First-principles data

When a sheet of 4H-SnS2 [P63mc] (1 layer) is calculated with WC, the calculated E_gap is 1.49 eV. In experiments on bulk SnS2 (4-layer polytype, P63mc), the band gap is 2.22 eV (optical absorption).

When CsRbSnBr2Cl4 [I-4m2, tetragonal] is calculated with HSE06, the calculated E_gap is 3.24 eV.

When the (110) surface of HfTiSi4 [F222] (8.5 Å film) is calculated with PBEsol, the calculated E_gap is 0.00 eV.

When SnGeSe2 [Cm, monoclinic] is calculated with B3LYP, the calculated E_gap is 1.15 eV.

When the (110) face of zinc-blende SnGe (4.3 Å film, hydrogen-capped) is calculated with PBEsol, the calculated E_gap is 1.50 eV.

When the (11-20) surface of AgHF2 [R-3m] (5.5 Å film) is calculated with HSE06@PBE, the calculated E_gap is 4.05 eV.

When Li2TaNbO6 [C2, monoclinic] is calculated with B3LYP, the calculated E_gap is 5.65 eV.

When CdZnO2 [Pmc21] is calculated with HSE06, the calculated E_gap is 1.53 eV.

We ran r2SCAN on the (010) face of Ta2As3P [Cm, monoclinic] (10.0 Å film) and found that its calculated E_gap is 0.00 eV.

When WSnS4 [P-6m2, hexagonal] is calculated with PBE (remark: doubtful: so small a gap may close between the k-points), the calculated E_gap is 0.03 eV.

When Pd7Se2 [P21/c, monoclinic] is calculated with PBEsol, the calculated E_gap is 0.00 eV.

When the (100) face of orthorhombic magnesium silicon nitride (10.6 Å film) is calculated with PBE, the calculated E_gap is 2.14 eV. As measured, bulk MgSiN2 (Pna21) has a band gap of 5.6 eV (X-ray emission and absorption).

When a sheet of MgZnCl4 [P2/m, monoclinic] (2 layers) is calculated with PBEsol+D3(BJ), the calculated E_gap is 4.50 eV.

When InGaN2 [P-4m2, tetragonal] is calculated with HSE06@PBE, the calculated E_gap is 1.16 eV. In experiments on In0.5Ga0.5N (alloy, wurtzite, P63mc), the band gap is 1.75 eV (film, 295 K, optical absorption).

When the (11-20) face of Zn3SSeTe [P3m1, trigonal] (6.1 Å film) is calculated with PBE0@PBE, the calculated E_gap is 3.52 eV.

When GeSb2Se4 [R3m, rhombohedral] is calculated with RPBE, the calculated E_gap is 0.29 eV.